First-principles data

compound, symmetry, system, lab value, functional, remark, result
SnPt₃S₈, P3̄m1, -, -, HSEsol, -, calculated smallest direct gap 1.737 eV
Cd₃ZnS₂Te₂, Pmm2, -, -, PET-MAD-S 1.6 (machine-learned potential), -, energy of formation -0.68 eV per atom
KNa₂VO₄, I4̄2m, 2.5 GPa, -, DFT-PBEsol, without LO-TO splitting, top optical phonon 825 cm⁻¹
Ti₂ZnN MAX phase, -, -, -, DFT-HSE06, without LO-TO splitting, top optical phonon 627 cm⁻¹
LaFe2Si, R-3m, -, -, DFT-PBEsol, -, volume 17.8 Å³ per atom
Ag (metallic silver), -, uniaxial strain ∥ [111]: +1.6%, unstrained Ag (Fm-3m): volume = 16.87 Å³/atom (diffraction), WC, -, volume 17.0 Å³ per atom
RbNaZnS₂, C2/c, -, -, DFT-PBEsol, -, lowest optical phonon at the zone centre (negative if imaginary) 41.91 cm⁻¹; mean electronic relative permittivity 4.115; long-wavelength refractive index (mean over directions) 2.029
SnGe2SiO8, P-4, -, -, DFT-PBEsol, -, shear modulus (Hill average) 13.55 GPa; Young's modulus (Hill average) 34.02 GPa; elastic constant C11 51.76 GPa; elastic constant C12 -8.55 GPa; elastic constant C13 20.59 GPa
MnAl (manganese aluminum), Pm3̄m, -0.8% (110) biaxial strain, "unstrained MnAl (τ, P4/mmm): ordered moment = 1.94 μB (for Mn)", DFT-r2SCAN, -, "density of states within about 0.2 eV of the Fermi level 0.512 states/eV per atom; mean Fermi velocity 5.512 10⁵ m/s; spin polarisation near the Fermi level -40.66 %; largest spin moment on one atom 3.379 μB; mean in-plane stress, positive in tension -2.007 GPa"
MgZrAuPd, F4̄3m, -, -, DFT-HSE06, -, calculated band gap 0.00 eV
Ta3InB, Pm-3m, -, -, DFT-PBEsol, -, energy of formation 0.02 eV per atom
Be4ZnSe5, I-4m2, -, -, DFT-r2SCAN, -, density 4.517 g/cm³; mean distance to the nearest neighbour 2.263 Å; lattice constant a 3.712 Å; lattice constant c 26.49 Å; mean distance from the Be site to its 4 nearest neighbours 2.249 Å
VClBr₃, Pmn2₁, 1 GPa, -, r2SCAN+rVV10, -, volume 29.3 Å³ per atom
Zn₄SSeTe₂, Cm, uniaxial strain ∥ [010]: +3%, -, Stillinger-Weber (force field), -, "energy relative to the unstrained cell 6.556 meV/atom; uniaxial stress, positive in tension 2.663 GPa"
MoW3O6, R3, -, -, PBEsol+DMFT, -, largest lasting moment of a d shell in the paramagnet 0.020 μB; largest instantaneous moment of a d shell 1.589 μB; mass enhancement of the quasiparticles 1.028
BaHBrCl, Pm, 2 GPa, -, SevenNet-l3i5 (machine-learned potential), without LO-TO splitting, top optical phonon 4270 cm⁻¹
CsLiSeO₄, F4̄3m, -, -, DFT-PBEsol, -, energy of formation -1.48 eV per atom
RbKTl₂Ag₄Te₄, C2/m, -, -, DFT-r2SCAN, -, lowest optical phonon at the zone centre (negative if imaginary) 29.03 cm⁻¹
HfWZn₄, F4̄3m, -, -, PET-OMat-S (machine-learned potential), -, energy of formation -0.07 eV per atom
Sc₂Mn₂NiRh₃, Fmmm, -, -, DFT-PBEsol, -, energy of formation -0.48 eV per atom
AlBN₂, Pmn2₁, 4 GPa, -, WC, -, calculated band gap 4.20 eV
Ca₄BiS₂Br, I4/mmm, -, -, BEEF-vdW, -, mean electron mass 0.42 electron masses
hcp iridium, -, -, -, DFT-HSE06, without LO-TO splitting, top optical phonon 193 cm⁻¹
HfSe₂I₂, C2/m, -, -, r2SCAN+D3(BJ)-ATM, -, volume 32.7 Å³ per atom